In3B5C [Amm2] by DFT-PBE -> density of states within about 0.2 eV of the Fermi level 0.221 states/eV per atom
AuBS2 [P3m1, trigonal] by SevenNet-0 (machine-learned potential) -> elastic constant C11 47.56 GPa, elastic constant C12 126.7 GPa, elastic constant C13 101.9 GPa, elastic constant C33 232.9 GPa, elastic constant C44 1.41 GPa
NbWS4, sheet, +4% biaxial strain in its plane by DFT-PBEsol -> work function 6.05 eV
zinc-blende magnesium telluride by DFT-PBE -> bulk modulus 34 GPa
Al2YIn3N6 [Cm, monoclinic] by SCAN -> electron effective mass 0.17 m_e
W3MoSe4Te4 [Pmm2] by PBE+D3(BJ) -> formation energy -0.35 eV/atom
Cd4Zn2S3Se3 [P3m1] by MACE-MPA-0 (machine-learned potential) -> volume 26.0 Å³/atom
MoNbSe3Te [P3m1, trigonal] by DFT (LDA) -> formation energy -0.66 eV/atom
Ni2CoPt3Fe2 [Pmm2, orthorhombic] by DFT-PBEsol -> density of states within about 0.2 eV of the Fermi level 0.718 states/eV per atom, spin polarisation near the Fermi level -42.30 %, largest spin moment on one atom 3.006 μB
Ge2SnN4 [R3m, rhombohedral] by PET-OMAD-S (machine-learned potential) -> volume 11.1 Å³/atom
half-Heusler yttrium platinum antimonide, biaxial ε_∥ = -2%, (001) plane by DFT-PBE -> lowest optical phonon at the zone centre (negative if imaginary) 126.4 cm⁻¹
ZnCdAl [P4mm] by DFT-PBEsol -> density of states within about 0.2 eV of the Fermi level 0.286 states/eV per atom
Sn2Cu5Pd [Pm, monoclinic], +1% [100] uniaxial strain by DFT (r2SCAN) -> lattice constant a 4.821 Å, lattice constant b 4.373 Å, lattice constant c 5.485 Å, density 9.501 g/cm³, mean distance to the nearest neighbour 2.631 Å, shortest distance from Cu to its first shell of neighbours 2.576 Å
L10 FeNi [P4/mmm, tetragonal], -0.75% [001] uniaxial strain by DFT-PBE -> density of states within about 0.2 eV of the Fermi level 0.639 states/eV per atom, mean Fermi velocity 4.623 10⁵ m/s, spin polarisation near the Fermi level -47.33 %, largest spin moment on one atom 2.654 μB, energy relative to the unstrained cell 0.425 meV/atom, uniaxial stress, positive in tension -1.503 GPa [lab value: unstrained Fe0.5Ni0.5 (alloy, Fm-3m): ordered moment 2.54 μB (single crystal, for Fe, 300 K, disordered, neutron scattering)]
hafnium(IV) silicate [P2, monoclinic] by MACE-MPA-0 (machine-learned potential) -> volume 18.7 Å³/atom [lab value: HfSiO4 (I41/amd): volume 10.73 Å³/atom (diffraction)]
PdCoGe2 [P21, monoclinic] by DFT (r2SCAN) -> density of states within about 0.2 eV of the Fermi level 0.471 states/eV per atom